formula, symmetry, theory, bulk modulus K [GPa], expt.
Cs8(N3)7(OH), Pmm2, DFT (r2SCAN), 15, -
CaCu2O4, "Ibam, no. 72", DFT (r2SCAN), 64, -
MgHf(BO3)2, "R-3, no. 148", DFT (r2SCAN), 152, -
Ba2HgSe2, "P4/nmm, no. 129", r²SCAN+rVV10, 35, -
ordered Ta1.25Nb0.75C, "Pm, no. 6", DFT (r2SCAN), 261, -
Bi6O8S, "R-3, no. 148", DFT (r2SCAN), 18, -
Co3Ni5, "P-6m2, no. 187", DFT (r2SCAN), 224, -
Ca6Y2O9, "P-31m, no. 162", DFT (r2SCAN), 108, -
MnIr2Au2Al, "P4mm, no. 99", DFT (r2SCAN), 185, -
Hf2Ta13Hg3, "Cmm2, no. 35", DFT (r2SCAN), 154, -
MnFe14Ge, "Cmmm, no. 65", DFT (r2SCAN), 152, -
CaMgSn2N4, "R-3m, no. 166", r²SCAN+rVV10, 171, -
Sc2HfSiO4(AsO4)2, Imma, DFT (r2SCAN), 180, -
In2S3, Pbcn, DFT (PBEsol), 81, "In2S3 (I41/amd): bulk modulus = 63 GPa (powder, high-pressure X-ray diffraction)"
ZrFe24Ni23, "Fmmm, no. 69", DFT (PBEsol), 202, -
Hf14Ru20Ga11, "I4/m, no. 87", DFT (r2SCAN), 205, -